Q: What does r2SCAN+rVV10 give for Ge substituting for Hg in HgO (P3221) (1 in 12)?
A: The unit cell dimension c is 8.560 Å, the average distance from the impurity site to the 2 nearest atoms is 1.772 Å and the change in average atomic volume is -3.174 %.

Task: estimate the hybrid DFT (HSE06) result for a Si-on-Al substitution in CuAlI4 (I-4) (1 of 5 replaced).
Answer: unit cell dimension c 11.36 Å and average distance from the impurity site to the 4 nearest atoms 2.623 Å

Task: estimate the DFT-PBEsol result for Ge4Sn2STe5 (Cm).
Answer: unit cell dimension c 20.98 Å, density 6.235 g cm⁻³, average distance from each atom to its closest neighbor 2.839 Å and average nearest-neighbor distance around S (CN = 6) 2.848 Å

Q: What does DFT (r2SCAN) give for a Pb-on-W substitution in W2B (I4/mcm) (doped with 25% lead)?
A: The unit cell dimension c is 4.743 Å, the average distance from the impurity site to the 15 nearest atoms is 2.884 Å and the change in average atomic volume is 10.19 %.

Q: What does DFT-PBEsol give for a W-on-Sn substitution in Sn2TiO4 (P4_2/mbc) (1 of 8 replaced)?
A: The unit cell dimension c is 5.972 Å, the average distance from the impurity site to the 3 nearest atoms is 1.836 Å and the change in average atomic volume is -2.638 %.

Q: What does rVV10 give for Hg substituting for Sb (next to 3 Se and 3 Te) in Sb2Se2Te (R3m) (1 in 14) (remark: doubtful)?
A: The unit cell dimension c is 29.29 Å.

Q: What does DFT (r2SCAN) give for CdO (Pmmn)?
A: The unit cell dimension c is 4.928 Å.

Task: estimate the DFT (r2SCAN) result for an As-on-Se substitution (site 1 of 2) in ScInSe2 (R3m) (1 of 26 replaced) (remark: doubtful: the cells may differ in a second way, such as a distortion that only some of them made, so their differences needn't come from the stated change).
Answer: unit cell dimension c 23.60 Å and change in average atomic volume 1.161 %

Task: estimate the hybrid DFT (HSE06) result for Cl substituting for Br in Rb2TeBr4I2 (I4/m) (1 in 20) (remark: doubtful).
Answer: unit cell dimension c 11.59 Å

Task: estimate the DFT (r2SCAN) result for an Ag-on-Ge substitution in β-Ge3N4 (doped with 16.7% silver).
Answer: unit cell dimension c 3.090 Å, average distance from the impurity site to the 4 nearest atoms 2.069 Å and change in average atomic volume 0.779 %

Q: What does DFT (r2SCAN) give for an I-on-S substitution (site 1 of 5) in Mg2Pb2SnS5 (R3m) (1 of 15 replaced)?
A: The unit cell dimension c is 51.75 Å, the average distance from the impurity site to the 6 nearest atoms is 3.257 Å and the change in average atomic volume is 5.222 %.

Task: estimate the DFT (r2SCAN) result for KAg3F6 (Cmmm) (remark: doubtful).
Answer: unit cell dimension c 3.590 Å

Task: estimate the DFT (r2SCAN) result for a Te-on-S substitution (site 1 of 3) in Pb2SSe (Pm) (1 of 12 replaced).
Answer: unit cell dimension c 9.639 Å and average distance from the impurity site to the 6 nearest atoms 3.186 Å

Task: estimate the DFT (r2SCAN) result for a Cu-on-Ni substitution (4-fold site) in Sr2RhNi3Sb4 (C222) (1 of 9 replaced).
Answer: unit cell dimension c 10.22 Å, average distance from the impurity site to the 4 nearest atoms 2.681 Å and change in average atomic volume 0.510 %

Task: estimate the DFT (r2SCAN) result for a Nb-on-Ag substitution (5-fold site) in Ag6SiSO8 (I4_1/amd) (1 of 12 replaced).
Answer: unit cell dimension c 18.82 Å, average distance from the impurity site to the 2 nearest atoms 1.925 Å and change in average atomic volume 1.675 %

Task: estimate the DFT-PBEsol result for Te substituting for Zn in wurtzite ZnO (P63mc) (12.5% Te).
Answer: unit cell dimension c 5.477 Å, average distance from the impurity site to the 4 nearest atoms 2.297 Å and change in average atomic volume 6.669 %

Task: estimate the hybrid DFT (HSE06) result for a Se-on-O substitution in scheelite-type LuVO4 (I4_1/a) (doped with 12.5% selenium).
Answer: unit cell dimension c 12.02 Å, mean nearest-neighbor distance d_NN of the dopant site 2.270 Å and change in average atomic volume 16.33 %

Task: estimate the DFT (r2SCAN) result for a Nb-on-Ca substitution in CaCuO2 (P4/mmm) (1 of 8 replaced).
Answer: unit cell dimension c 3.173 Å, average distance from the impurity site to the 8 nearest atoms 2.205 Å and change in average atomic volume 1.477 %

Q: What does DFT (r2SCAN) give for Hf2Co2Zn (Immm) (remark: doubtful)?
A: The unit cell dimension c is 7.314 Å.

Task: estimate the DFT (r2SCAN) result for a Sn-on-Ge substitution (next to 6 Cu and 3 Rh) in CuRhGe (P-62m) (1 of 9 replaced) (remark: doubtful: two programs disagree under PBEsol).
Answer: unit cell dimension c 3.318 Å

Task: estimate the DFT (r2SCAN) result for Pb substituting for Cu in BaCu2O2 (I41/amd) (1 in 12).
Answer: unit cell dimension c 10.01 Å, average distance from the impurity site to the 2 nearest atoms 2.439 Å and change in average atomic volume 4.368 %

Q: What does hybrid DFT (HSE06) give for P substituting for O (site 2 of 3) in SrTa4O11 (P6322) (1 in 22)?
A: The unit cell dimension c is 12.28 Å, the average distance from the impurity site to the 2 nearest atoms is 2.422 Å and the change in average atomic volume is 3.983 %.

When TcCl3 (R-3m) is measured, a = 10.104, c = 20.12 Å (140 K, diffraction).
Task: estimate the r2SCAN+rVV10 result for α-TcCl3 (remark: doubtful).
Answer: unit cell dimension c 20.32 Å

Q: What does DFT-PBEsol give for BaSr2Bi2 (P-3m1) (remark: doubtful)?
A: The unit cell dimension c is 7.268 Å.